Calculated properties

PET-OMat-S (machine-learned potential) predicts that RhRu (space group I4_1/amd, no. 141) has a volume of 13.9 A^3/atom.
r2SCAN+D3(BJ) gives Cs2NaRhI4Br2 (space group C2/m) (remark: without LO-TO splitting) a highest phonon wavenumber at q = 0 (without LO–TO splitting) of 236 cm-1.
HSE predicts that In2Lu6O (space group Fm-3m, no. 225) (on the lattice of Y6In2O) has a computed energy band gap of 0.00 eV.
LDA predicts that AgF (space group P6_3/mmc, no. 194) (remark: doubtful: it relaxed to a cell whose proportions differ from the given one's by over 8%) has a volume of 12.7 A^3/atom. When AgF (Fm-3m) is measured, the volume is 14.89 Å³/atom (diffraction).
r2SCANh predicts that CsRb2Na3Sb2 (space group R-3m) has a computed direct gap Eg,dir of 1.169 eV.
GGA-PBEsol predicts that Hg4MgS3Te2 (space group R3m, no. 160) (remark: without LO-TO splitting) has a highest phonon wavenumber at q = 0 (without LO–TO splitting) of 281 cm-1.
GGA-PBEsol gives Li2Ga2SeS3 (space group C2) a bulk modulus K of 45 GPa.
GGA-PBEsol gives CoFe2Sn3 (space group Cmmm, no. 65) a lowest zone-center optical phonon frequency (negative if imaginary) of 86.42 cm-1.